At the DFT (LDA) level, SnIn<sub>2</sub>S<sub>2</sub>Te<sub>2</sub> [No. 119] shows a density of states within about 0.2 eV of the Fermi level of 0.279 states/eV per atom.
At the DFT-PBE level, Ga2AlP3 [I-4m2] (at 8 GPa) shows a calculated band gap of 1.49 eV.
At the DFT-HSE06 level, double perovskite Ba<sub>2</sub>LiOsO<sub>6</sub> shows a calculated band gap of 0.00 eV.
At the DFT (LDA) level, NiFe [No. 166] (remark: doubtful) shows a density of states within about 0.2 eV of the Fermi level of 1.060 states/eV per atom and a spin polarisation near the Fermi level of -25.53 %.
According to DFT-PBE, LiNbO3-type ZnTiO3 [R3c] has a lattice constant a of 5.140 Å, a lattice constant c of 13.94 Å, a density of 5.035 g/cm³, a mean distance to the nearest neighbour of 1.903 Å, a shortest distance from Ti to its first shell of neighbours of 1.868 Å and a longest distance from Ti to its first shell of neighbours of 1.868 Å. Measurements on it find a = 5.095, c = 13.718 Å (powder X-ray diffraction). Measurements on ZnTiO3 (R-3) find a density of 5.12 g/cm³ (298 K).
At the MACE-MPA-0+D3(BJ) (machine-learned potential) level, BaPbHfZrO<sub>6</sub> [No. 47] (under uniaxial strain of +2% in the [010] direction) shows an energy relative to the unstrained cell of 3.798 meV/atom and a uniaxial stress, positive in tension of 4.144 GPa.
According to PET-OMat-S (machine-learned potential), cubic RbGeI<sub>3</sub> has an energy of formation of -0.89 eV per atom.
According to DFT-PBEsol, NaPdPSe4 [I4/mcm] (-1.5% biaxial strain in the (100) plane, other dimensions held) has a hole mass (harmonic mean over directions) of 1.007 m_e, an energy relative to the unstrained cell of 3.179 meV/atom and a mean in-plane stress, positive in tension of -1.186 GPa.
At the DFT-PBEsol level, Nb3WO8 [Immm] shows a volume of 11.5 Å³ per atom.
At the revPBE level, B1 VC shows an elastic constant C44 of 187.2 GPa, a Poisson's ratio (Hill average) of 0.216, a longitudinal speed of sound in a polycrystal of 10.01 km/s, a transverse speed of sound in a polycrystal of 6.022 km/s and an elastic Debye temperature of 949.1 K. In the lab, it shows a Poisson's ratio of 0.22 (298 K).
According to EAM (force field), Fe<sub>2</sub>Pt<sub>3</sub> [No. 166] has a volume of 13.6 Å³ per atom.
According to mBJ, alpha-Sr3P2O8 [R-3m] (+0.8% biaxial strain in the (0001) plane) has a hole mass (harmonic mean over directions) of 2.442 m_e.
According to DFT-PBEsol, La2TiInO6 [R-3] has a largest spin moment on one atom of 0.677 μB.
According to DFT (LDA), TiNbCr2C2 [P4mm] (on the lattice of TiWCr2C2) has a density of states within about 0.2 eV of the Fermi level of 0.418 states/eV per atom.
According to PET-OMat-S (machine-learned potential), vacancy-ordered double perovskite Cs2TeCl6 [Fm-3m] has a longitudinal speed of sound in a polycrystal of 1.992 km/s, a transverse speed of sound in a polycrystal of 1.255 km/s and an elastic Debye temperature of 125.1 K.
According to DFT-PBEsol, NiCuAl<sub>2</sub> [No. 156] has a lattice constant a of 2.742 Å, a lattice constant c of 8.049 Å, a density of 5.583 g/cm³ and a mean distance to the nearest neighbour of 2.459 Å.